First-principles data

Task: estimate the r2SCAN result for RbPd4S2 (111) in No. 136.
Answer: E_vac − EF 3.60 eV

Q: What does HSE06 with spin-orbit coupling give for KAg2BiS3 in P-1?
A: The difference between the direct and fundamental band gaps (HSE06+SOC) is 0.06 eV and the SOC-induced band gap narrowing (HSE06) is 0.19 eV.

Q: What does r2SCAN give for Cu2Au5In in No. 123?
A: The bulk elastic modulus is 138 GPa.

Task: estimate the optB88-vdW result for 4Hb-TaSe2.
Answer: atomic volume 22.3 Å³/atom
In the lab, it shows a volume of 21.75 Å³/atom (diffraction).

Q: What does r²SCAN+rVV10 give for the (110) surface of Cu4SiP8 in I41/a?
A: The surface energy γ is 1.12 J m⁻².

Q: What does r2SCAN give for the (40-41) surface of In15SnO24 in R-3?
A: The surface energy γ is 0.98 J m⁻².

Q: What does HSE06 give for Zn2SnS4 in No. 82?
A: The E_form is -0.70 eV per atom.

Q: What does r²SCAN+U+rVV10 give for In3CrO6 in Ia-3?
A: The bulk elastic modulus is 184 GPa.